{"formula": "HfGe", "sg": "#225", "xc": "RPA@r2SCAN", "formation energy from the elements [eV per atom]": -0.56}
{"formula": "K₂Li₄AsSb", "sg": "#25", "xc": "r2SCAN+SOC", "volume per atom [Å3/atom]": 25.4}
{"formula": "Ti₂TaCd", "sg": "#225", "xc": "HSE12", "density of states within about 0.2 eV of the Fermi energy [states/eV per atom]": 0.864, "average v_F [10⁵ m/s]": 3.922}
{"formula": "Sr₃ZnAl₃Si₂", "sg": "#189", "xc": "MACE-MPA-0 (machine-learned potential)", "volume per atom [Å3/atom]": 22.9}
{"formula": "V₂CO", "sg": "#160", "xc": "PET-OMAD-S (machine-learned potential)", "remark": "without LO-TO splitting", "highest optical phonon frequency at Γ [cm⁻¹]": 746}
{"formula": "L12 PtCo₃", "xc": "HSE06", "density of states within about 0.2 eV of the Fermi energy [states/eV per atom]": 0.386, "spin polarization near the Fermi level [%]": -64.31, "largest local spin magnetic moment μ_spin [μB]": 2.195}
{"formula": "Mg2ScTaO6", "sg": "R3", "case": "+1.5% biaxial strain in the (0001) plane", "xc": "LMBJ", "computed E_g^dir [eV]": 5.835}
{"formula": "La₂ZnNiO₆", "sg": "#148", "xc": "optB86b-vdW", "computed VBM–CBM gap [eV]": 1.08}
{"formula": "YScIn₂N₄", "sg": "#10", "case": "ε_biax = +2.4% in the (001) plane", "xc": "TM", "volume per atom [Å3/atom]": 13.3}
{"formula": "L12 Ni₃Fe", "sg": "#221", "case": "ε_biax = +1.2% in the (001) plane", "xc": "optB88-vdW", "volume per atom [Å3/atom]": 11.1, "observed": "unstrained Ni3Fe (Pm-3m): volume = 11.14 Å³/atom (diffraction)"}
{"formula": "RaAlO₆I", "sg": "#149", "xc": "PBEsol", "directionally averaged hole effective mass (harmonic mean) [mₑ]": 2.235, "arithmetic mean of the Voigt and Reuss shear moduli [GPa]": 45.88, "Hill-averaged Young's modulus [GPa]": 118.9, "single-crystal elastic constant C11 [GPa]": 199.1, "single-crystal elastic constant C12 [GPa]": 80.83}
{"formula": "Mn₃HgTe₄", "sg": "#1", "xc": "PBEsol", "magnetic moment [μB per atom]": 0.00}
{"formula": "In₄N₂PSb", "sg": "#156", "case": "lattice fixed to that of In₄N₂PAs", "xc": "PET-OMat-S (machine-learned potential)", "remark": "without LO-TO splitting", "highest optical phonon frequency at Γ [cm⁻¹]": 495}
{"formula": "PbGe", "sg": "#186", "xc": "r2SCAN", "volume per atom [Å3/atom]": 31.9}
{"formula": "BaAuGe₃", "sg": "#107", "xc": "HSE12", "computed VBM–CBM gap [eV]": 0.00}
{"formula": "BiAlS₃", "sg": "#11", "xc": "r2SCAN-L", "remark": "doubtful", "m_e* [mₑ]": 0.73}
{"formula": "TiTaS3Se", "sg": "P3m1", "xc": "r2SCAN+rVV10", "calculated density [g/cm3]": 5.581, "mean nearest-neighbour (NN) spacing [Å]": 2.461, "a [Å]": 3.416, "unit-cell parameter c [Å]": 11.89, "avg. NN distance at the Ti site (6 neighbors) [Å]": 2.472}
{"formula": "Mg₂As₂S₄BrCl", "sg": "#8", "xc": "MACE-MPA-0 (machine-learned potential)", "arithmetic mean of the Voigt and Reuss shear moduli [GPa]": 18.67, "Hill-averaged Young's modulus [GPa]": 44.37, "ν (Hill average)": 0.189, "isotropic aggregate V_P [km/s]": 3.881, "aggregate shear-wave velocity V_S [km/s]": 2.405, "elastic Debye temperature θ_D [K]": 278.6}
{"formula": "NaLi₂MoF₆", "sg": "#148", "case": "uniaxial strain ε = -3% along [0001]", "xc": "MACE-MPA-0 (machine-learned potential)", "strain energy [meV/atom]": 2.838, "tension-positive uniaxial stress [GPa]": -2.136}
{"formula": "CoAlSi", "sg": "#11", "case": "at 9 GPa", "xc": "r2SCAN", "lowest zone-center optical phonon frequency (negative if imaginary) [cm⁻¹]": 196.2}
{"formula": "Cs₄H₃F", "sg": "#139", "xc": "HSE06", "remark": "without LO-TO splitting", "highest optical phonon frequency at Γ [cm⁻¹]": 566}
{"formula": "PdSiTe", "sg": "F-43m", "xc": "HISS+SOC", "volume per atom [Å3/atom]": 21.0}
{"formula": "Sr₂PtAl", "sg": "#160", "case": "uniaxial strain ε = +2% along [112̄0]", "xc": "HISS", "volume per atom [Å3/atom]": 34.6}
{"formula": "Hf₂TiSiC₄", "sg": "#156", "xc": "HSE06", "a [Å]": 3.406, "unit-cell parameter c [Å]": 10.97, "calculated density [g/cm3]": 7.244, "mean nearest-neighbour (NN) spacing [Å]": 2.019, "shortest C nearest-neighbour distance [Å]": 1.904, "distance from carbon to the furthest atom in its first coordination sphere [Å]": 2.215}
{"formula": "In₃Y₂SbTe₆", "sg": "#8", "xc": "PET-OMAD-S (machine-learned potential)", "bulk modulus [GPa]": 28}
{"formula": "2H-WTe₂", "case": "ε_biax = +1.6% in the (0001) plane", "xc": "evGW0@PBEsol", "computed VBM–CBM gap [eV]": 0.98, "observed": "WTe2 (1T'): band gap = 0.06 eV (monolayer, film, epitaxial, approximate, spin-orbit gap, STS and ARPES)"}
{"formula": "rhombohedral Se", "sg": "#148", "case": "at 2 GPa", "xc": "HSE06+D3", "volume per atom [Å3/atom]": 25.2, "observed": "Se (R-3) at ambient pressure: volume = 27.51 Å³/atom (diffraction)"}
{"formula": "PtPdSi₄", "sg": "#123", "case": "at 5 GPa", "xc": "r2SCAN+SOC", "density of states within about 0.2 eV of the Fermi energy [states/eV per atom]": 0.261}
{"formula": "Ca₄SnPbTe₆", "sg": "#12", "xc": "LDA", "volume per atom [Å3/atom]": 30.8}
{"formula": "AlIn3NP3", "sg": "Cm", "case": "+3.6% shear strain between [100] and [010]", "xc": "HSE06", "computed E_g^dir [eV]": 0.480}
{"formula": "BaZrP2O8", "sg": "P-3m1", "xc": "HSE06", "computed VBM–CBM gap [eV]": 5.76}
{"formula": "Sr2HfZrO6", "sg": "Pm", "xc": "SevenNet-0 (machine-learned potential)", "formation energy from the elements [eV per atom]": -3.24}